Compound, Space group, System, Functional, Remark, Result, measured
monoclinic Sr2Ge2As3Cl3, "Cm, No. 8", -, MACE-MPA-0 (machine-learned potential), doubtful: it relaxed to a cell whose proportions differ from the given one's by over 8%, K0 17 GPa, -
α-manganous sulfide, "Fm-3m, No. 225", "+2.4% equibiaxial strain in (001), other strain components zero", rev-vdW-DF2, not the ground state, DOS near EF (about ±0.2 eV) 0.577 states/eV per atom; mean magnitude of the group velocity on the Fermi surface 5.237 10⁵ m/s; spin polarization near EF -11.35 %; maximum spin magnetic moment on a single atom 4.022 μ_B; E_strained − E_unstrained 9.400 meV atom⁻¹; half-trace of the in-plane stress tensor (compression negative) 3.692 GPa, "unstrained MnS (α, Fm-3m): ordered moment 5 μB (for Mn, low temperature, neutron diffraction)"
TiO2, P42/nmc, -, GW (G₀W₀@PBE), -, calculated Eg^dir 3.868 eV, "TiO2 (anatase, I41/amd): smallest direct gap 3.5 eV"
monoclinic ruthenium tetraoxide (RuO4), "C2/c, No. 15", P = 6 GPa, r2SCAN+D3(BJ), -, longest center-to-vertex distance in the O coordination polyhedron 1.685 Å; ΔV/V -17.00 %, -
orthorhombic GaCuPCl, "Pmm2, No. 25", -, DFT-LDA, doubtful: it includes the strain energy of another functional's geometry, formation enthalpy -0.19 eV per atom, -
ZrSi5N8, I-4, -0.75% biaxial strain in the (001) plane, GFN1-xTB (tight binding), -, E_strained − E_unstrained 0.851 meV atom⁻¹; half-trace of the in-plane stress tensor (compression negative) -1.663 GPa, -
tetragonal TiZrPbCaO6, "P4mm, No. 99", -, r2SCAN meta-GGA, doubtful, directional harmonic mean hole mass ⟨1/mh*⟩⁻¹ 0.819 m_e, -
trigonal ordered In0.5Al0.5N, "P3m1, No. 156", ε_biax = -0.75% in the (0001) plane, HSE06@PBE, -, calculated band gap 2.13 eV, "In0.5Al0.5N (alloy, wurtzite, P63mc): optical gap 2.56 eV (film, sputtered on sapphire, degenerate n-type 10^20-10^21 cm-3, Burstein-Moss shifted)"
monoclinic Ga3AlN2Sb2, "Cm, No. 8", P = 3 GPa, DFT (PBEsol), -, longest center-to-vertex distance in the Al coordination polyhedron 1.922 Å; ΔV/V -6.362 %, -
MnZnO2, P3m1, -, SevenNet-l3i5 (machine-learned potential), -, K0 95 GPa, -
tetragonal ordered Hf0.5Ti0.5O2, "I-4m2, No. 119", -, DFT-LDA, doubtful, minimum optical phonon frequency ω_min at the Γ point (imaginary modes negative) -46.25 1/cm, -
orthorhombic ordered Hf0.5Ti0.5N, "Pmmn, No. 59", ε_biax = -2% in the (001) plane, DFT (PBE), -, minimum optical phonon frequency ω_min at the Γ point (imaginary modes negative) 124.6 1/cm, -
Lu, P63/mmc, -1.5% uniaxial strain along [0001], PET-OMAD-S (machine-learned potential), -, E_strained − E_unstrained 1.739 meV atom⁻¹; uniaxial stress σ (positive in tension) -1.367 GPa, -
hexagonal ordered Zr0.5Ti0.5N, "P-6m2, No. 187", ε_biax = +0.75% in the (0001) plane, r2SCAN meta-GGA, -, cell volume per atom 11.0 Å^3/atom, -
monoclinic ordered GeS0.125Se0.875, "Cm, No. 8", under uniaxial strain of -2.25% in the [010] direction, rev-vdW-DF2, -, cell volume per atom 23.3 Å^3/atom, -
rhombohedral WLiO2, "R-3m, No. 166", -, r2SCAN+rVV10, -, density of states at the Fermi level 0.202 states/eV per atom; mean magnitude of the group velocity on the Fermi surface 8.477 10⁵ m/s, -
rhombohedral TiMg2SiO6, "R3, No. 146", ε_biax = -0.8% in the (10-10) plane, r2SCAN meta-GGA, doubtful, directional harmonic mean hole mass ⟨1/mh*⟩⁻¹ 1.669 m_e, -
Mn2GaPb2, P4/m, -, DFT (PBE), -, cell volume per atom 21.6 Å^3/atom, -
NaMnBi, P4/nmm, -1.5% biaxial strain in the (110) plane, PET-OMat-S (machine-learned potential), -, E_strained − E_unstrained 1.143 meV atom⁻¹; half-trace of the in-plane stress tensor (compression negative) -0.468 GPa, -
hexagonal AlBNAs, "P-6m2, No. 187", ε_biax = +0.5% in the (0001) plane, DFT-LDA, -, directional harmonic mean hole mass ⟨1/mh*⟩⁻¹ 0.217 m_e; E_strained − E_unstrained 1.266 meV atom⁻¹; half-trace of the in-plane stress tensor (compression negative) 2.734 GPa, -
α-trimagnesium dibismuthide, "P-3m1, No. 164", -, DFT (PBEsol), -, minimum optical phonon frequency ω_min at the Γ point (imaginary modes negative) 54.35 1/cm, -
gallium monophosphide (GaP), -, -, GFN1-xTB (tight binding), -, cell volume per atom 22.5 Å^3/atom, volume 20.24 Å³/atom (diffraction)
orthorhombic AlGaNAs, "Pmm2, No. 25", -, DFT (PBE), -, formation enthalpy -0.33 eV per atom, -
trigonal ordered Mg0.5Zn0.5Se, "P3m1, No. 156", under uniaxial strain of +1.5% in the [11-20] direction, HSE06@PBE, -, calculated band gap 2.43 eV, -
TiCrC2, R-3m, +3% uniaxial strain along [11-20], DFT (PBE), doubtful, DOS near EF (about ±0.2 eV) 0.575 states/eV per atom; mean magnitude of the group velocity on the Fermi surface 2.585 10⁵ m/s; E_strained − E_unstrained 11.16 meV atom⁻¹; uniaxial stress σ (positive in tension) 12.58 GPa, -
SnSi3, P3m1, -, GFN1-xTB (tight binding), -, cell volume per atom 24.1 Å^3/atom, -
tetragonal Hf2SnBaO6, "P4/mmm, No. 123", -, mBJ, -, calculated band gap 3.93 eV, -
phenacite-type trigermanium tetranitride, -, under uniaxial strain of +2.4% in the [0001] direction, PET-OMat-S+D3(BJ) (machine-learned potential), -, cell volume per atom 12.7 Å^3/atom, -
trigonal GaBN2, "P3m1, No. 156", -, DFT-LDA, -, calculated Eg^dir 3.398 eV, -
cubic FeCaH3, "Pm-3m, No. 221", -, SevenNet-l3i5 (machine-learned potential), -, cell volume per atom 8.7 Å^3/atom, -
trigonal SnAl2ZnO6, "P-3m1, No. 164", ε_biax = -1% in the (0001) plane, SevenNet-l3i5+D3(BJ) (machine-learned potential), -, minimum optical phonon frequency ω_min at the Γ point (imaginary modes negative) 54.84 1/cm, -
monoclinic SnSi5, "P21/m, No. 11", ε_biax = -1% in the (001) plane, r2SCAN+rVV10, -, E_strained − E_unstrained 2.528 meV atom⁻¹; half-trace of the in-plane stress tensor (compression negative) -1.881 GPa, -